Computed values

## Ga1 Mn3 Ti2 in P6₃/mmc, no. 194
PBEsol results
compression modulus: 207 GPa

## Fe4 O44 P11 Si5 in P1, no. 1
r²SCAN+U results
mean atomic volume: 12.4 Å³ per atom

## Gd1 O4 Zr1 in P-1, no. 2
r2SCAN results
remark: the magnetic order is undecided
highest magnetic moment on any atom: 6.84 μ_B
net magnetization: 0.00 T
energy of the lowest non-ferromagnetic order relative to the ferromagnetic state: -2 meV per magnetic atom

## O1 Se4 Sn1 Sr3 in Cmcm, no. 63
r2SCAN results
net magnetic moment μ: 0.00 μB/atom

## Mg1 O4 Ta2 in Pm, no. 6, non-spin-polarized
r2SCAN results
mean atomic volume: 11.9 Å³ per atom

## As5 La3 Mo1 in Pnma, no. 62
r²SCAN+rVV10 results
density: 6.31 g/cm3
E_hull (compound itself excluded from the hull): 178 meV per atom
E_coh: 4.92 eV per atom

## Li2TaO3 in C2
r2SCAN results
mean atomic volume: 9.2 Å³ per atom

## Ga1 Li3 P2 in Cmce, no. 64
r2SCAN results
ε_elec from r2SCAN: 7.16

## CrB2 in Cmmm
r2SCAN results
density: 5.24 g/cm3
E_hull (compound itself excluded from the hull): -7 meV per atom
E_coh: 5.64 eV per atom
total DOS at the Fermi energy: 0.29 per eV per atom
experimental value: CrB2 (P6/mmm): density = 5.1 g/cm³

## CoNi6Ga in P4/mmm
r2SCAN results
shear modulus μ: 100 GPa
Young's modulus of elasticity: 259 GPa

## Cu3 Mo1 O3 in Pmma, no. 51
r2SCAN results
density: 6.21 g/cm3
E_hull (compound itself excluded from the hull): 49 meV per atom
E_coh: 4.83 eV per atom
total DOS at the Fermi energy: 0.19 per eV per atom

## Ba2 C2 Os1 in Pnnm, no. 58
r2SCAN results
enthalpy of formation: -0.05 eV per atom

## MgHfMn2 in Cm
r2SCAN results
enthalpy of formation: -0.06 eV per atom

## B6 Li1 Na5 O12 in C2, no. 5
HSE06 results
calculated smallest direct band-gap energy Eg,dir: 6.04 eV

## 2H alpha-In2Se3 in P63mc
r²SCAN+rVV10 results
mean atomic volume: 27.5 Å³ per atom
experimental value: In2Se3 (R-3m): volume = 27.85 Å³/atom (diffraction)

## O9 Sn1 V3 in Cc, no. 9
r²SCAN+U results
density: 3.28 g/cm3
E_hull (compound itself excluded from the hull): 38 meV per atom

## Ge1 Ir2 O5 in P-1, no. 2
r2SCAN results
density: 9.73 g/cm3
E_hull (compound itself excluded from the hull): 302 meV per atom
E_coh: 4.95 eV per atom

## Co2 Si1 Zn1 in P4/mmm, no. 123
r2SCAN results
density: 8.06 g/cm3
E_hull (compound itself excluded from the hull): -6 meV per atom
E_coh: 4.17 eV per atom
total DOS at the Fermi energy: 0.29 per eV per atom

## pyrochlore Y₂Hf₂O₇
r2SCAN results
mean atomic volume: 13.0 Å³ per atom

## LiGaS2 in I-42d, (110) surface
r2SCAN results
IP: 6.57 eV

## As1 Sb1 in R-3m, no. 166
r2SCAN results
density: 5.54 g/cm3
E_hull (compound itself excluded from the hull): 24 meV per atom
E_coh: 2.68 eV per atom
total DOS at the Fermi energy: 0.13 per eV per atom
experimental value: As1 Sb1 (hexagonal, R-3m): density = 6 g/cm³ (298 K)

## AgGeF3 in Cmc21
r2SCAN results
calculated smallest direct band-gap energy Eg,dir: 3.49 eV

## (201) Cs1 Eu2 F7 surface in C2/m, no. 12
r²SCAN+rVV10 results
remark: perhaps lowered by a distortion
γ_surf: 0.54 J m⁻²

## Cr3 Si5 Zr2 in C2/c, no. 15
r2SCAN results
highest magnetic moment on any atom: 1.81 μ_B
net magnetization: 0.00 T
Fermi-level spin polarization magnitude: 0.00 %
energy of the lowest non-ferromagnetic order relative to the ferromagnetic state: -40 meV per magnetic atom

## Mo1 O6 Tl2 in P2₁/c, no. 14
r2SCAN results
density: 8.24 g/cm3
E_hull (compound itself excluded from the hull): 18 meV per atom
E_coh: 4.33 eV per atom

## Mg5Fe2O8 in P-3m1
HSE06 results
highest magnetic moment on any atom: 3.66 μ_B
net magnetization: 0.00 T
energy of the lowest non-ferromagnetic order relative to the ferromagnetic state: -221 meV per magnetic atom

## V3O5 in Cmcm
r²SCAN+U results
density: 4.32 g/cm3
E_hull (compound itself excluded from the hull): 12 meV per atom
total DOS at the Fermi energy: 0.27 per eV per atom
experimental value: V3O5 (Magnéli phase, P2/c): density = 4.76 g/cm³

## O6 Pd1 Sc2 Sr1 in P6₃/mcm, no. 193
r2SCAN results
density: 4.23 g/cm3
E_coh: 5.81 eV per atom

## Hf2 O5 Zn1 in Pca2₁, no. 29
r2SCAN results
mean atomic volume: 11.3 Å³ per atom

## Ag2HfVO5 in P-3
r²SCAN+U results
net magnetic moment μ: 0.00 μB/atom

## I8 Li7 Na1 in Fm-3m, no. 225
r2SCAN results
density: 4.01 g/cm3
E_hull (compound itself excluded from the hull): 26 meV per atom
E_coh: 2.76 eV per atom

## S5 Ta2 in Immm, no. 71
r²SCAN+rVV10 results
mean atomic volume: 21.4 Å³ per atom